First-principles data

CuInGaO4 (space group R3m) | DFT (PBE) | lattice constant a 3.426 Å | lattice constant c 24.84 Å | density 6.156 g/cm³ | mean distance to the nearest neighbour 1.995 Å
Mo6NaSe8 (space group R-3), -1.2% equibiaxial strain in (0001) | DFT (PBEsol) | lattice constant a 9.361 Å | lattice constant c 11.80 Å | density 6.848 g/cm³ | mean distance to the nearest neighbour 2.537 Å | shortest distance from Mo to its first shell of neighbours 2.505 Å | longest distance from Mo to its first shell of neighbours 2.752 Å [measured: unstrained Mo6NaSe8 (R-3): a = 9.572, c = 11.716 Å (300 K, diffraction)]